With B3LYP, we obtain for rock-salt magnesium sulphide [Fm-3m] a heat of formation of -1.68 eV/atom. In the lab, MgS (Fm-3m) shows a formation enthalpy of -346 kJ/mol, or -1.793 eV/atom (298.15 K).
With HSE06, we obtain for tetragonal CsPb2Br5 a heat of formation of -1.26 eV/atom.
With BEEF-vdW, we obtain for perite (PbBiO2Cl) a heat of formation of -1.35 eV/atom.
Calculations on lanthanum hafnium oxide pyrochlore with vdW-DF3-opt2 yield a heat of formation of -3.77 eV/atom.
With r2SCAN0, we obtain for C15 YIr2 a heat of formation of -0.94 eV/atom. Measurements on it find a formation enthalpy of -178 kJ/mol (give or take 0.029, by direct-synthesis calorimetry).
Calculations on AlB2-type terbium diboride with rev-vdW-DF2 yield a heat of formation of -0.59 eV/atom.
With r2SCAN+D3, we obtain for orthorhombic tin monoselenide [Pnma] a heat of formation of -0.47 eV/atom. In experiments on it, the formation enthalpy is -91 kJ/mol, or -0.47 eV/atom (298 K, thermochemical tables).
Calculations on alpha-BeH2 [Ibam] with optB88-vdW yield a heat of formation of -0.16 eV/atom. Measurements on BeH2 (phase not stated) find a formation enthalpy of -19 kJ/mol (298 K).